{"compound": "cesium hexaiodostannate double perovskite", "system": "(001) biaxial strain, ε = -1.5%", "method": "PET-MAD-S 1.6 (machine-learned potential)", "remark": "without LO-TO splitting", "top zone-centre optical mode [cm^-1]": 160}
{"compound": "strontium hydride (SrH2)", "space_group": "Fm-3m", "method": "DFT (PBE)", "remark": "without LO-TO splitting", "top zone-centre optical mode [cm^-1]": 845}
{"compound": "germanium carbide (GeC)", "space_group": "R-3m", "method": "DFT-LDA", "remark": "without LO-TO splitting", "top zone-centre optical mode [cm^-1]": 971}
{"compound": "ordered W0.5Mo0.5Te2", "space_group": "P-6m2", "method": "r²SCAN+D3(BJ)-ATM", "remark": "without LO-TO splitting", "top zone-centre optical mode [cm^-1]": 292}
{"compound": "TiW2TaSi4", "space_group": "Pmm2", "method": "SevenNet-l3i5 (machine-learned potential)", "remark": "without LO-TO splitting", "top zone-centre optical mode [cm^-1]": 366}
{"compound": "W2CoNi", "space_group": "P4/mmm", "method": "PET-OMat-S (machine-learned potential)", "remark": "not the ground state; without LO-TO splitting", "top zone-centre optical mode [cm^-1]": 227}
{"compound": "La2LuScO6", "space_group": "P-6m2", "system": "on the lattice of Y2LuScO6", "method": "DFT (PBEsol)", "remark": "without LO-TO splitting", "top zone-centre optical mode [cm^-1]": 705}
{"compound": "zirconium nitride chloride (ZrNCl)", "space_group": "R-3m", "system": "pressurized to 4.5 GPa", "method": "PBE+D3(BJ)", "remark": "without LO-TO splitting", "top zone-centre optical mode [cm^-1]": 620, "measured": "ZrNCl (R-3m) at ambient pressure: highest zone-centre phonon 605 cm⁻¹ (Raman scattering)"}